DFT (PBEsol) run on CoLi₂NiO₄ (space group I-4m2, No. 119) finished: formation energy per atom = -1.4 eV atom⁻¹
DFT (PBE) run on Hg₄Pt (space group Im-3m, No. 229) (remark: doubtful: it includes the strain energy of another functional's geometry) finished: formation energy per atom = -0.1 eV atom⁻¹ [measured: formation enthalpy = -82 kJ/mol (quoted)]
DFT (PBEsol) run on ordered FeSn₀.₅Si₀.₅ (space group P-6m2, No. 187) finished: formation energy per atom = -0.1 eV atom⁻¹
hybrid DFT (HSE06) run on HfTiS6, sheet (remark: doubtful) finished: ionization potential (IP) = 6.3 eV
DFT-LDA run on O₄ScTa (space group P-4m2, No. 115) (remark: doubtful) finished: electron band mass = 0.62 mₑ
DFT (r2SCAN) run on Si₄Ti₂W₃ (space group C2/m, No. 12), using the W₃Zr₂Si₄ cell parameters finished: average nearest-neighbour interatomic distance = 2.620 Å, mean bond length between the Ti site and its 14 nearest neighbours = 2.916 Å
DFT (PBE) run on SiIn (space group Fm-3m) (remark: without LO-TO splitting) finished: maximum zone-center phonon frequency (no LO-TO splitting) = 199 cm⁻¹
DFT (PBEsol) run on GaMn₃N (space group Pm-3m, No. 221) finished: mean atomic volume = 10 Å³ per atom [measured: volume = 11.85 Å³/atom (diffraction)]
DFT-LDA run on ordered Ga₀.₈Al₀.₂N (space group Cm, No. 8) finished: calculated band gap = 2.1 eV [measured: Ga0.8Al0.2N (alloy, wurtzite, P63mc): band gap = 3.88 eV (film, 295 K, optical transmission)]
DFT (PBEsol) run on LiAgCSe3 (space group Cc) finished: d_min(Li–first shell) = 2.611 Å, longest Li–neighbour distance in the first coordination sphere = 3.061 Å
DFT-LDA run on Mg₄N₄Os (space group P-43m, No. 215) (remark: doubtful) finished: largest single-site spin moment (m_max) = 0.000 μB
PET-OMat-S (machine-learned potential) run on CrNbO4 (space group I-4m2), +1% biaxial strain in the (001) plane finished: mean atomic volume = 13 Å³ per atom
DFT (r2SCAN) run on W (space group Im-3m) finished: stiffness matrix element C44 = 152.3 GPa [measured: C44 = 151.4 GPa (bcc, single crystal, 298 K)]
SevenNet-0+D3(BJ) (machine-learned potential) run on wurtzite GaP (space group P6₃mc, No. 186) finished: mean atomic volume = 20 Å³ per atom [measured: GaP (F-43m): volume = 20.24 Å³/atom (diffraction)]
rev-vdW-DF2 run on As₄BGaIn₂ (space group I-4, No. 82) finished: mean atomic volume = 23 Å³ per atom
HSE06@PBE run on GeO₈Si₂Sn (space group Cmmm, No. 65), at p = 5 GPa finished: calculated band gap = 4.7 eV
DFT-LDA run on PtSe₂, sheet finished: in-plane ⟨Y2D⟩ = 69.15 N/m
DFT (PBEsol) run on hcp Mg (space group P63/mmc) finished: lattice parameter along the a axis = 3.175 Å, c = 5.153 Å, theoretical density = 1.794 g/cm3, average nearest-neighbour interatomic distance = 3.162 Å, d_min(Mg–first shell) = 3.162 Å, longest Mg–neighbour distance in the first coordination sphere = 3.175 Å [measured: a = 3.209, c = 5.211 Å (hcp, powder, 300 K, X-ray diffraction), density = 1.74 g/cm³ (hex)]
PET-MAD-S 1.6 (machine-learned potential) run on Mo2Co2NiSi4 (space group P3m1), +3% biaxial strain in the (0001) plane finished: E_strain = 24.88 meV/atom, ⟨σ∥⟩ (tension positive) = 9.418 GPa
optB88-vdW run on ordered Ge₀.₂Si₀.₈ (space group R-3m, No. 166) finished: calculated Eg^dir = 1.246 eV
GFN1-xTB (tight binding) run on ordered Sn₀.₇₅Ge₀.₂₅ (space group C2/c, No. 15), (001) biaxial strain, ε = -3.6% finished: mean atomic volume = 20 Å³ per atom
DFT-LDA run on HfO₉Pb₃Ti₂ (space group Cm, No. 8) finished: theoretical density = 9.154 g/cm3, average nearest-neighbour interatomic distance = 2.005 Å, lattice parameter along the a axis = 9.866 Å, unit-cell edge length b = 5.563 Å, c = 6.874 Å, conventional unit cell angle β = 91.23 °
vdW-DF-C09 run on BrINi (space group R3m, No. 160) (remark: doubtful: the gap is so narrow that the bands may be inverted) finished: electron band mass = 1.80 mₑ
DFT-LDA run on Y2Ni2SiTe (space group R3m), on the lattice of Y2Pt2SiTe finished: calculated band gap = 0.3 eV
DFT (r2SCAN) run on rhombohedral Sb (space group R-3m, No. 166) finished: mean atomic volume = 32 Å³ per atom [measured: volume = 29.99 Å³/atom (78 K, diffraction)]
rev-vdW-DF2 run on ordered WS₀.₅Se₁.₅ (space group P3m1, No. 156) finished: mean atomic volume = 20 Å³ per atom
DFT (PBE) run on CoTa (space group P-6m2, No. 187) finished: magnetic moment = 0.5 μB per atom
DFT (PBEsol) run on La2MnHfO6 (space group P4/mmm) finished: formation energy per atom = -3.0 eV atom⁻¹
DFT (PBE) run on AlGaO₃ (space group Cm, No. 8), (010) biaxial strain, ε = -2% finished: mean atomic volume = 10 Å³ per atom
LDA+SOC run on B2 AlCo finished: average DOS within approximately ±0.2 eV of the Fermi level = 0.508 states/eV per atom, Fermi velocity averaged over the Fermi surface = 3.072 10⁵ m/s
DFT (PBEsol) run on AlBa₂NbO₆ (space group P4/mmm, No. 123), at p = 7.5 GPa finished: mean atomic volume = 12 Å³ per atom
PET-OMAD-S (machine-learned potential) run on InGaBN3 (space group P3m1) (remark: without LO-TO splitting) finished: maximum zone-center phonon frequency (no LO-TO splitting) = 1114 cm⁻¹